DFT results

BaCaNH (P6$_3$mc), +2.4% uniaxial strain along [0001] by DFT-HSE06 → volume 20 Å³ per atom
Cr4TlGa (P4/nmm) by DFT-r2SCAN (remark: doubtful: the cells may be in different spin or electronic states, so their differences needn't come from the stated change) → density 9.197 g/cm³, mean distance to the nearest neighbour 2.578 Å, lattice constant a 3.099 Å, lattice constant c 18.13 Å, mean distance from the Tl site to its 14 nearest neighbours 2.962 Å
Ti$_3$Co$_2$RuSi$_3$ (Amm2) by DFT-r2SCAN → lattice constant a 3.672 Å, lattice constant b 10.45 Å, lattice constant c 6.208 Å, density 6.229 g/cm³, mean distance to the nearest neighbour 2.408 Å
SnSe$_3$ (P4/nmm) by MS2 → density of states within about 0.2 eV of the Fermi level 0.294 states/eV per atom
Mn$_4$NiC$_2$As (P$\bar{6}$m2), +1.6% biaxial strain in the (11-20) plane by MACE-MPA-0 (machine-learned potential) → volume 11 Å³ per atom
CrTa4NbGe6 (P2/m) by DFT-PBEsol → volume 17 Å³ per atom
Ta$_3$W$_2$Nb$_3$ (Imm2), at 8 GPa by DFT-r2SCAN → density of states within about 0.2 eV of the Fermi level 0.983 states/eV per atom
Co$_2$FeNi$_3$ (P4/mmm) by DFT-PBEsol (remark: doubtful) → magnetocrystalline anisotropy (positive for an easy axis) 0.042 meV/atom, magnetocrystalline anisotropy per volume (positive for an easy axis) 0.647 MJ/m³
NbMo$_2$S$_4$ (C2/m) by DFT-PBEsol → formation energy -0.9 eV per atom
In4AlAs2Sb3 (Imm2) by DFT-PBEsol → shear modulus (Hill average) 23.66 GPa, Young's modulus (Hill average) 61.19 GPa, Poisson's ratio (Hill average) 0.293, Vickers hardness (empirical estimate) 3.573 GPa, longitudinal speed of sound in a polycrystal 3.871 km/s, transverse speed of sound in a polycrystal 2.094 km/s
LaCuSO (R3m) by EV93 → theoretical band gap 2.4 eV [measured: LaCuSO (P4/nmm): band gap = 3.1 eV (298 K)]
SrPtSn2 (Cmcm) by PET-MAD-S 1.6 (machine-learned potential) → bulk modulus 62 GPa
tantalum phosphide (I4$_1$md), -3% biaxial strain in the (100) plane by vdW-DF-cx → theoretical band gap 0.0 eV [measured: unstrained TaP (I41md): band gap = 0 eV (metallic, no gap)]
Bi$_3$O$_4$I (P4/mmm) by DFT-HSE06 → theoretical smallest direct gap 2.628 eV, hole mass (harmonic mean over directions) 0.682 m_e
Cr$_8$Al (I4/mmm), -1% uniaxial strain along [001] by DFT-PBEsol → density of states within about 0.2 eV of the Fermi level 0.704 states/eV per atom, energy relative to the unstrained cell 1.537 meV/atom, uniaxial stress, positive in tension -4.318 GPa
Ba$_2$Ca$_2$As$_2$O (I4/mmm) by r2SCAN+rVV10 (remark: doubtful: it includes the strain energy of another functional's geometry) → formation energy -2.0 eV per atom